First-principles data

At the PBEsol level, Sr2YAgSe4 (strontium yttrium silver selenide) in P2/m (pressurized to 2 GPa) shows a calculated smallest direct gap of 0.994 eV.

According to BLYP, NiAu5 in Cmmm (remark: doubtful: it includes the strain energy of another functional's geometry) has a formation energy of 0.12 eV/atom.

At the r²SCAN level, Ba2SrMn2O8 (barium strontium manganese oxide) in R-3m (under biaxial strain of -0.75% in the (0001) plane) shows a net magnetic moment of 0.31 μB/atom.

At the HSE06 level, La2MnO4 in I4/mmm (at 16 GPa) shows a change in volume of -9.071 %.

According to r²SCAN, ordered Ge0.125Si0.875 in Cm (under biaxial strain of -2.4% in the (001) plane) has a calculated smallest direct gap of 1.162 eV.

According to HSE06, monoclinic Cu2SiS3 (under biaxial strain of +1.5% in the (001) plane) has a calculated smallest direct gap of 2.449 eV. In experiments on unstrained Cu2SiS3 (Cc), the band gap is 2.56 eV (powder).

At the r²SCAN+rVV10 level, Zr3WSSe7 in Pm (lattice parameters set to Mo3WSSe7 values) shows a calculated band gap of 0.00 eV.

According to PBEsol, WSi3C4 in Amm2 has a density of states within about 0.2 eV of the Fermi level of 0.426 states/eV per atom, a shear modulus (Hill average) of 106.4 GPa, a Young's modulus (Hill average) of 274.2 GPa, a Poisson's ratio (Hill average) of 0.289, a longitudinal speed of sound in a polycrystal of 7.778 km/s and a transverse speed of sound in a polycrystal of 4.239 km/s.

At the PET-OMat-S+D3(BJ) (machine-learned potential) level, orthorhombic antimony trisulfide shows a formation energy of -0.39 eV/atom. Measurements on Sb2S3 (Pnma) find a formation enthalpy of -36 kcal/mol (298 K).

At the r²SCAN level, intermetallic Li3CeBi2 in P-3m1 shows a largest spin moment on one atom of 1.056 μB.

According to DD-RSH-CAM, YScInN3 (yttrium scandium indium nitride) in P3m1 has a calculated band gap of 2.34 eV.

At the WC+SOC level, ordered Ba2Mg0.5Zn0.5 in P4/mmm shows a density of states within about 0.2 eV of the Fermi level of 1.078 states/eV per atom.

At the r²SCAN level, BaSrGe (barium strontium germanide) in F-43m (lattice parameters set to BaSrSi values) shows a calculated band gap of 0.35 eV.

According to rVV10, Ga2SnPbSe2 (gallium tin lead selenide) in R3m (remark: doubtful: the cells may differ in a second way, such as a distortion that only some of them made, so their differences needn't come from the stated change) has a bulk modulus of 33 GPa.

According to HSE06, AgHg2GaTe4 in I-42m (-1.2% biaxial strain in the (001) plane) has a volume of 32.8 Å³/atom.

According to r²SCAN, SbBP2 in P3m1 has a volume of 19.7 Å³/atom.